Simulation summary

Cu-Ir-Pt compound Cu₆Ir₃Pt in #187 / PBEsol / lattice constant a: 2.648 Å / lattice constant c: 21.18 Å / density: 14.89 g/cm³ / mean distance to the nearest neighbour: 2.560 Å / shortest distance from Cu to its first shell of neighbours: 2.511 Å / longest distance from Cu to its first shell of neighbours: 2.648 Å
Nb₂Cr₂CN in #99, -1.5% [100] uniaxial strain / r²SCAN+rVV10 / density of states within about 0.2 eV of the Fermi level: 0.379 states/eV per atom
ordered Si₀.₅Ge₀.₅ in #156 / PBEsol / volume: 21 Å³/atom
ordered Mo₀.₅W₀.₅B₄ in #12, -1.2% [001] uniaxial strain / PBEsol / density of states within about 0.2 eV of the Fermi level: 0.092 states/eV per atom / energy relative to the unstrained cell: 2.479 meV/atom / uniaxial stress, positive in tension: -7.864 GPa
BiGaO₂Te in #107, lattice parameters set to BiInO₂Te values / PBE / density of states within about 0.2 eV of the Fermi level: 0.153 states/eV per atom
NiAs-type RhBi in #194 / CHGNet 0.3.0 (machine-learned potential) / volume: 22 Å³/atom; vs measured: volume 20.55 Å³/atom (diffraction)
titanium tungsten vanadium carbide TiWVC₂ in #160 / r²SCAN / volume: 11 Å³/atom
tungsten titanium silicide WTi₃Si₄ in #6 / PW91 (remark: doubtful: it includes the strain energy of another functional's geometry) / formation energy: -0.5 eV/atom
strontium zirconium lead oxide Sr₂ZrPbO₆ in #123 / PBE / bulk modulus: 132 GPa
PtNi₅Ge₂Si₄ in #6, +3% (010) biaxial strain / PBEsol / lattice constant a: 5.871 Å / lattice constant b: 3.161 Å / lattice constant c: 8.114 Å / density: 8.247 g/cm³ / mean distance to the nearest neighbour: 2.373 Å / shortest distance from Si to its first shell of neighbours: 2.332 Å
6R-CaSi2 in R-3m / SevenNet-l3i5 (machine-learned potential) / volume: 22 Å³/atom; vs measured: CaSi2 (P-3m1): volume 22.25 Å³/atom (diffraction)
yttrium platinum indium phosphide YPt₂InP in #129, at 10 GPa / LAK / density of states within about 0.2 eV of the Fermi level: 0.487 states/eV per atom
Ni11Ge2Te4 in P4mm, at 2 GPa / vdW-DF2 / density of states within about 0.4 eV of the Fermi level: 0.704 states/eV per atom
cadmium nickel niobium oxide CdNi₂Nb₂O₉ in #36 / PBE+U / formation energy: -2.0 eV/atom
ordered Ge₀.₂₅Si₀.₇₅ in #160, +2.4% biaxial (0001) strain at constant perpendicular cell length / MACE-MPA-0 (machine-learned potential) / lowest optical phonon at the zone centre (negative if imaginary): 109.7 cm⁻¹
Mg-Au compound Mg₃Au in #194, +1.6% (0001) biaxial strain / PBEsol / density of states within about 0.2 eV of the Fermi level: 0.318 states/eV per atom / energy relative to the unstrained cell: 4.537 meV/atom / mean in-plane stress, positive in tension: 2.306 GPa
Hf₃Se₅S, two-dimensional structure / TPSS / electron affinity: 5.0 eV
ordered Hf₀.₅Ti₀.₅Se₂ in #65 / LAK / density of states within about 0.2 eV of the Fermi level: 0.066 states/eV per atom
yttrium platinum silicide YPt₂Si₂ in #129 / PBE / lattice constant a: 4.199 Å / lattice constant c: 9.872 Å / density: 10.21 g/cm³ / mean distance to the nearest neighbour: 2.579 Å
HFeO₂ in #2, at 2 GPa / r²SCANh / largest spin moment on one atom: 4.127 μB; vs measured: HFeO2 (goethite, Pnma) at ambient pressure: ordered moment 3.8 μB (for Fe)
ordered InSe₀.₅S₀.₅ in #187 / PBE+D4 / theoretical smallest direct gap: 0.370 eV
ordered Sr₀.₅Ba₀.₅TiO₃ in #123, +2% (001) biaxial strain / PBEsol / strain normal to the (001) plane: -1.204 %
W-Mo compound WMo₂ in #69 / PBE / density of states within about 0.2 eV of the Fermi level: 0.581 states/eV per atom / mean Fermi velocity: 7.105 10⁵ m/s
ordered Al₀.₅Ga₀.₅ in #123, at 2 GPa / PBE (remark: without LO-TO splitting) / highest zone-center phonon frequency: 249 cm-1